Calculated properties

Ga7PAs4Sb2 [R3m], on the lattice of In7PAs4Sb2 by BEEF-vdW → computed bandgap energy 0.00 eV
BeHg3S4 [No. 215] by GGA-PBEsol → formation energy -0.36 eV per atom
Na2FeC5N6H4O3 [No. 58] by MS1 (remark: doubtful) → reciprocal of the direction-averaged inverse hole effective mass 5.522 m0
NiCu2Sn4 [No. 166], ε_biax = -4.5% in the (0001) plane, all other strains zero by MACE-MPA-0 (machine-learned potential) → strain energy per atom 48.97 meV per atom, average in-plane stress (tensile positive) -9.922 GPa
MgZn3Se4 [P-43m] by r2SCAN+SOC → computed lowest direct bandgap 2.009 eV
UGa2 [P6/mmm] by PET-OMat-S (machine-learned potential) (remark: doubtful: the cell's symmetry or starting geometry may have kept it from a lower structure) → formation energy -0.18 eV per atom; vs observed: formation enthalpy -121 kJ/mol (give or take 0.062, at 298 K, by liquid gallium solution calorimetry)
zircon LuVO4, -3% equibiaxial strain in (001) by GGA-PBEsol → strain energy per atom 21.89 meV per atom, average in-plane stress (tensile positive) -9.345 GPa
TiNbInC [No. 164] by GGA-PBEsol → N(E) within ~0.2 eV of EF 0.325 states/eV per atom, shear modulus (VRH average) 108.0 GPa, polycrystalline Young's modulus (Hill) 263.3 GPa, elastic modulus C11 312.7 GPa, elastic modulus C12 78.71 GPa, elastic modulus C13 86.79 GPa
Fe6PtPd [No. 225], +1.5% [001] uniaxial strain by MS2 → computed bandgap energy 0.00 eV
YRu2Cu3 [No. 191] by GGA-PBEsol → formation energy 0.03 eV per atom
Ca2AuO2Cl [No. 166], -2% equibiaxial strain in (0001) by rSCAN → strain energy per atom 6.320 meV per atom, average in-plane stress (tensile positive) -2.679 GPa
VOI [No. 13] by rVV10 → average V-site bond length (4 nearest neighbors) 2.062 Å
USi2 [No. 191] by PET-OMat-S (machine-learned potential) (remark: doubtful: it relaxed to a cell whose proportions differ from the given one's by over 8%) → formation energy -0.21 eV per atom; vs observed: USi2 (phase not stated): formation enthalpy -31 kcal/mol (298 K)
VMnAl2 [No. 123] by PET-OMat-S (machine-learned potential) → elastic modulus C44 121.0 GPa, isotropic Poisson ratio (VRH) 0.267, polycrystalline longitudinal sound velocity 7.109 km/s, transverse wave speed cT in a polycrystalline solid 4.007 km/s, ΘD (elastic) 553.1 K
Cs2UO2Br4 [No. 12] by GGA-PBEsol → volume 32.1 Å³ per atom; vs observed: Cs2UO2Br4 (P21/c): volume 33.03 Å³/atom (100 K, diffraction)
AgAlTe2 [I-42d] by HSE06 hybrid DFT → formation energy -0.50 eV per atom
ordered Sn0.25Ge0.75O2 [No. 12] by GLLB-SC → me* 0.26 m0
L12 PtNi3 [No. 221], +3.6% [110]/[001] shear strain by PBEsol+DMFT → largest lasting magnetic moment of any d shell in the paramagnetic regime 0.329 μ_B, largest equal-time local magnetic moment of any d shell 1.057 μ_B, quasi-particle mass in units of the bare band mass 2.014
full-Heusler MnFe2Si, +1.5% equibiaxial strain in (001) by MS-B86bl → net magnetic moment μ 0.75 μ_B/atom; vs observed: unstrained MnFe2Si (L2_1, Fm-3m): saturation moment per atom 0.6 μB (5 K, bulk, prepared at 900 C)
Rb2NbVS4 [No. 187] by GGA-PBEsol → formation energy -1.12 eV per atom
ordered HfGe0.5Si0.5O4 [No. 82] by PBE0@PBE → computed bandgap energy 7.35 eV
NbCoGe [Pnma], +2.25% uniaxial strain along [001] by r2SCAN meta-GGA → volume 14.0 Å³ per atom
HfSn4Se7Te3 [P3m1] by rev-vdW-DF2 → N(E) within ~0.4 eV of EF 0.336 states/eV per atom
Fe7Pb [No. 139] by GGA-PBEsol → formation energy 0.21 eV per atom